Within PBEsol, a neutral Ga vacancy (next to 4 As) in Ga2Al2As3Sb (R3m) (32-atom cell) is found to have an average outward movement of the atoms coordinating the defect site of -0.203 angstrom and a maximum host-atom displacement of 0.235 angstrom.
Within PBEsol, the (001) surface of diamond cubic Si (Fd-3m) (13.6 Å film, hydrogen-capped) is found to have an E_vac − E_VBM of 4.90 eV.
Within SevenNet-0 (machine-learned potential), the F(O) defect (next to 2 Zr) in ordered Hf0.5Zr0.5O2 (No. 115) (1/16 substitution) is found to have a substitution energy of 0.74 eV.
The (11-20) surface of TaSiC2 (R3m) (8.0 Å film) was studied in PBE, where its workfunction equals 4.15 eV.
Within HSEsol, a (100) thin film of ordered Hf0.5Ti0.5O2 (ca. 12 Å thick, in the ordered crystal's own setting, outermost O sites occupied by Se) is found to have a computed energy band gap of 2.26 eV.
Within r2SCAN, Al7Ni (No. 12) is found to have a near-Fermi-level density of states (DOS, window half-width ≈ 0.4 eV) of 0.345 states/eV per atom.
The neutral V(Ir) defect in Al4CuIr (No. 97) (calculated in a cell of 24 atoms) was studied in PBE, where its near-Fermi-level density of states (DOS, window half-width ≈ 0.4 eV) equals 0.384 states/eV per atom.
C2PbSi (No. 186) was studied in HSE06@PBE, where its computed energy band gap equals 1.08 eV.
A (11-20) slab of ordered Mg0.5Cd0.5Te (No. 156) (9.1 Å thick film) was studied in HSE06@PBE, where its conduction band minimum below the vacuum level equals 3.28 eV.
Within rev-vdW-DF2, a 2D slab of NbScSe4 (No. 10) (1-layer) is found to have a near-Fermi-level density of states (DOS, window half-width ≈ 0.2 eV) of 0.151 states/eV per atom.
The Ga(Si) defect in 3R-CaSi2 (No. 166) (1/32 substitution) was studied in PET-OMAD-S (machine-learned potential), where its substitution energy equals 0.20 eV.
Within PW91, Si4TaTi3 (No. 69) is found to have a near-Fermi-level density of states (DOS, window half-width ≈ 0.4 eV) of 0.605 states/eV per atom and an alloy formation enthalpy from the Cmmm parent compounds TiSi and TaSi of 3.273 meV per atom.
The neutral V(S) defect in CsGaS2-mC16 (No. 15) (calculated in a cell of 32 atoms) was studied in r2SCAN, where its average outward movement of the atoms coordinating the defect site equals -0.178 angstrom and its maximum host-atom displacement equals 0.290 angstrom.
In substituting for Hg in Hg2ZnTe3 (C2) (1 in 8) was studied in PBE, where its substitution energy equals 0.22 eV.
Within LDA, the neutral V(Mo) defect (next to 3 C) in AlCMo4P2 (No. 164) (calculated in a cell of 32 atoms) is found to have a near-Fermi-level density of states (DOS, window half-width ≈ 0.4 eV) of 0.681 states/eV per atom.
A (0 1 0) slab of Au2S3 (No. 43) (10.8 Å thick film) was studied in PBE, where its specific surface energy equals 0.30 J/m2.
A sheet of In2TeSe was studied in PBE+D3(BJ), where its computed energy band gap equals 1.14 eV.
A 2D slab of ordered WS0.5Se1.5 (No. 31) (1-layer) was studied in HSE06@PBE (remark: doubtful), where its conduction band minimum below the vacuum level equals 3.40 eV.
The (010) surface of Hf2TiCN2 (Imm2) (11.3 Å film) was studied in r2SCAN, where its computed energy band gap equals 0.00 eV.
Within PBEsol, the Cl(O) defect in Bi2O2S (No. 139) (1/10 substitution) is found to have a cell parameter a of 3.925 angstrom, a c lattice constant of 12.03 angstrom, an average of the 4 shortest interatomic distances from the doping site of 2.737 angstrom and a per-atom volume change ΔV/V0 of 6.729 %.
In the lab, BaO4Te (P21/c) shows a volume of 16.71 Å³/atom (295 K, diffraction). Within MACE-MPA-0 (machine-learned potential), BaO4Te (No. 88) is found to have a volume of 18.0 A^3/atom.
Within PBEsol, P substituting for C in Si3C2Ge (I-4m2) (1 in 10) is found to have a substitution energy of 0.45 eV.
Within PET-OMat-S (machine-learned potential), ordered W0.8Mo0.2 (No. 166) is found to have a volume of 16.1 A^3/atom.
Within PBEsol, the (001) surface of ReSTe (F-43m) (10.0 Å film) is found to have a nearest-neighbor distance averaged over all atoms of 2.450 angstrom, a slab thickness between the outermost nuclei of 8.095 angstrom and a min. internuclear distance of 2.269 angstrom.
Within r2SCAN+rVV10, a 2D slab of 1T-Te2V (No. 164) (layer count 2) is found to have a computed energy band gap of 0.00 eV.
Within PBE, HfIrSi2 (No. 31) is found to have an E_f of -0.65 eV per atom.
When InN (P63mc) is measured, the electron affinity is 5.8 eV. Within PBE, a (1 1 0) slab of zinc-blende InN (3.6 Å thick film) is found to have a conduction band minimum below the vacuum level of 4.30 eV.
A (1 0 0) slab of rutile O2W (7.5 Å thick film) was studied in r2SCAN, where its specific surface energy equals 1.88 J/m2.
Experiment gives InP (P63mc) a band gap of 1.42 eV (nanostructure, 300 K, photoluminescence). Within HSE03, a (10-10) slab of WZ InP (7.3 Å thick film) is found to have a computed energy band gap of 1.69 eV.
Ti substituting for Ta (site 1 of 2) in Ta2NbP3 (C2) (1 in 10) was studied in MACE-MPA-0 (machine-learned potential), where its substitution energy equals -0.53 eV.
Within PBE, BaO6SrTiZr (No. 47) (remark: doubtful: it includes the strain energy of another functional's geometry) is found to have an E_f of -3.16 eV per atom.
Within LDA, Ge2Si (No. 74) (remark: doubtful: it includes the strain energy of another functional's geometry) is found to have an E_f of 0.02 eV per atom.